Zn3Ge (No. 194), constrained to the Cu3Ge lattice by DFT (PBEsol) -> DOS near EF (about ±0.2 eV) 0.326 states/eV per atom
SnPdTe3Se (P3m1), -0.75% biaxial strain in the (0001) plane by vdW-DF2 -> DOS near EF (about ±0.2 eV) 0.444 states/eV per atom
ZnSb2SeSCl2 (No. 8) by DFT (PBEsol) -> V/N 25.3 Å³ per atom
RhPb2 (Fddd) by PET-MAD-S 1.6 (machine-learned potential) -> enthalpy of formation -0.09 eV per atom
Cu4AgAl2 (No. 160) by SevenNet-0 (machine-learned potential) (remark: without LO-TO splitting) -> ω_max(Γ) 338 1/cm
Hf6NO (No. 147), biaxially strained by +1% in the (0001) plane by HSE06 hybrid DFT -> calculated VBM–CBM gap 0.00 eV
HfAg2Cs2S4 (No. 21) by DFT-LDA -> effective mass of electrons 0.35 mₑ
VNb3O8 (No. 47) by r2SCAN meta-GGA -> largest Nb–ligand distance in the first coordination shell 2.067 Å
C8H10 (Pbca) by HSE06+D3 -> length of lattice vector b 16.57 Å, density ρ 1.046 g/cm^3, mean nearest-neighbour distance 1.100 Å, shortest C–X distance (X in the first shell) 1.066 Å, largest C–ligand distance in the first coordination shell 1.202 Å; vs experiment: a = 5.953, b = 16.743, c = 7.059 Å (150 K, diffraction, on the paper's own axes)
IrRh4Mo3 (No. 35) by PET-OMat-S (machine-learned potential) (remark: without LO-TO splitting) -> ω_max(Γ) 209 1/cm
Mn2CaP2 (No. 139), spin-polarized, FM by RPA@PBEsol (remark: doubtful: it includes the strain energy of another functional's geometry) -> enthalpy of formation -0.75 eV per atom
AgLi2NaI4 (No. 40) by HSEsol -> calculated VBM–CBM gap 3.77 eV